Cd1 Cr1 F6 In1 (P312, no. 149) was studied in HSE06, where its cell volume per atom equals 18 A^3/atom.
Within GGA-PBEsol, Al1 Hf1 Ti6 (P-6m2, no. 187) is found to have a cell volume per atom of 17 A^3/atom.
B19 TiPt (Pmma) was studied in r2SCAN+SOC, where its cell volume per atom equals 15 A^3/atom. Experiment gives TiPt (Pm-3m) a volume of 16.26 Å³/atom (diffraction).
zinc-blende MgSe (F-43m, no. 216) (+2.4% biaxial strain in the (001) plane) was studied in r²SCAN, where its cell volume per atom equals 27 A^3/atom.
Ca2 Ga1 Sc3 Te8 (Pm, no. 6) was studied in PET-OMat-S (machine-learned potential), where its cell volume per atom equals 34 A^3/atom.
Ca1 F6 Th1 (Fm-3m, no. 225) was studied in r²SCAN, where its cell volume per atom equals 23 A^3/atom.
Co2 Nb1 Si2 (I4/mmm, no. 139) (+0.8% biaxial strain in the (100) plane) was studied in mBEEF, where its cell volume per atom equals 12 A^3/atom.
Within BEEF-vdW, Ir3Cu (P4/mmm) is found to have a cell volume per atom of 14 A^3/atom.